* ordered Zr0.5Ti0.5O2 [I-4m2]: GW (G0W0@PBE) calculated band gap 3.8 eV; vs lab value: Zr0.5Ti0.5O2 (alloy, Pbcn): band gap 3.65 eV (diffuse reflectance at room temperature)
* ordered Cs0.5Li0.5I [P-3m1]: MACE-MPA-0 (machine-learned potential) softest optical mode frequency at q = 0 (negative if unstable) 41.51 1/cm
* LiGaO2 [Imma]: DFT (PBE) (remark: doubtful: it includes the strain energy of another functional's geometry) enthalpy of formation -1.8 eV per atom
* ordered NbS0.5Se1.5 [P-6m2], +1.5% biaxial strain in the (0001) plane: PBE+D3(BJ) lattice parameter along the a axis 3.449 angstrom, cell parameter along the c axis 24.61 angstrom, calculated density 5.960 g/cm3, mean nearest-neighbor separation 2.563 angstrom, shortest bond length from Se to its first coordination sphere 2.600 angstrom, first-shell Se bond distance (max.) 2.619 angstrom
* VReS4, sheet: DFT (PBEsol) calculated band gap 1.3 eV
* tetragonal perovskite BaTiO3, +2.4% biaxial strain in the (100) plane, other dimensions held: DFT (PBEsol) (remark: without LO-TO splitting) highest-frequency Γ mode without LO–TO splitting 554 1/cm; vs lab value: unstrained BaTiO3 (P4mm): highest zone-centre phonon 515 cm⁻¹ (single crystal, Raman)
* Mn2SbPSe6, sheet: r2SCAN meta-GGA (remark: not the ground state) near-Fermi-level density of states (DOS, window half-width ≈ 0.2 eV) 0.230 states/eV per atom, degree of spin polarisation around EF 99.77 %, highest spin magnetic moment among all atomic sites 3.852 μB
* B1 LiH: DFT-LDA volume 7 Å³ per atom; vs lab value: volume 8.45 Å³/atom (diffraction)